{"formula": "TiRuRhIn", "sg": "R-3m", "xc": "r2SCAN", "volume [Å³/atom]": 15.4}
{"formula": "Na5Li4Ta3S12", "sg": "P2/c", "xc": "r2SCAN", "volume [Å³/atom]": 19.1}
{"formula": "monoclinic KGa₂I₃Br₄", "sg": "Cm", "xc": "r²SCAN+rVV10", "volume [Å³/atom]": 37.3}
{"formula": "Co2Al2Ge", "sg": "P-3m1", "xc": "r2SCAN", "volume [Å³/atom]": 13.2}
{"formula": "antifluorite Li₂Se", "experimental value": "volume = 18.05 Å³/atom (diffraction)", "xc": "vdW-DF3-opt2", "volume [Å³/atom]": 17.7}
{"formula": "orthorhombic K₂PdO₂", "sg": "Immm", "xc": "r²SCAN+rVV10", "volume [Å³/atom]": 15.8}
{"formula": "Li2Ni4GeSi", "sg": "P4/mmm", "xc": "r2SCAN", "volume [Å³/atom]": 10.7}
{"formula": "monoclinic NaH₂Se(SeH)", "sg": "Cc", "xc": "rev-vdW-DF2", "volume [Å³/atom]": 19.4}